{"compound": "Sc3AlO6", "space_group": "Cm", "method": "GGA-PBEsol", "hole effective mass (harmonic mean over directions) [m_0]": 2.281}
{"compound": "cubic perovskite lead metastannate", "method": "GGA-PBEsol", "bulk modulus K [GPa]": 158}
{"compound": "trigonal Cu2 In1 O4 Sc1", "space_group": "P-3m1, No. 164", "system": "(11-20) in-plane biaxial strain of +1.5%", "method": "GGA-PBE", "a-axis length [Å]": 3.329, "unit-cell parameter c [Å]": 11.76, "crystallographic density D_x [g cm⁻³]": 5.236, "average nearest-neighbour interatomic distance [Å]": 1.944, "shortest Cu nearest-neighbour distance [Å]": 1.859, "maximum first-shell Cu–neighbour separation r_max [Å]": 1.878}
{"compound": "orthorhombic Pt1 Si1 Ti1", "space_group": "Pnma, No. 62", "method": "GGA-PBEsol", "cell volume per atom [Å^3/atom]": 14.5}
{"compound": "rhombohedral ordered Hf₀.₂Ti₀.₈N", "space_group": "R-3m, No. 166", "system": "uniaxially strained by +0.75% along [11-20]", "method": "SevenNet-l3i5 (machine-learned potential)", "cell volume per atom [Å^3/atom]": 10.1}
{"compound": "monoclinic C7 Ta4 Ti2 W1", "space_group": "Cm, No. 8", "method": "PET-OMAD-S (machine-learned potential)", "remark": "without LO-TO splitting", "highest Γ-point phonon frequency [cm^-1]": 711}
{"compound": "monoclinic Co1 Ni1 O2", "space_group": "P2/m, No. 10", "method": "DFT-LDA", "net magnetic moment μ [Bohr magnetons per atom]": 0.00}
{"compound": "HfAg5Sn2", "space_group": "Pmm2", "method": "PET-OMat-S (machine-learned potential)", "cell volume per atom [Å^3/atom]": 19.8}
{"compound": "w-BN", "space_group": "P63mc", "system": "-1.5% biaxial strain in the (0001) plane", "lab value": "BN (hexagonal (h-BN), P63/mmc): smallest direct gap 6.45 eV (film, doped, 300 K, photocurrent excitation spectroscopy)", "method": "GW (G0W0 from PBE)", "computed direct band gap [eV]": 10.33}
{"compound": "cubic Ag2O", "space_group": "Pn-3m", "lab value": "band gap 1.2 eV (300 K)", "method": "PBEsol+D3", "computed energy gap [eV]": 0.00}
{"compound": "trigonal Cd3 Mg1 S6 Zn2", "space_group": "P3m1, No. 156", "method": "LDA (VWN)", "computed direct band gap [eV]": 1.243}
{"compound": "trigonal Cd2 Mg1 Te3", "space_group": "P3m1, No. 156", "system": "uniaxially strained by -2.4% along [11-20]", "method": "GLLB-SC", "computed direct band gap [eV]": 1.868}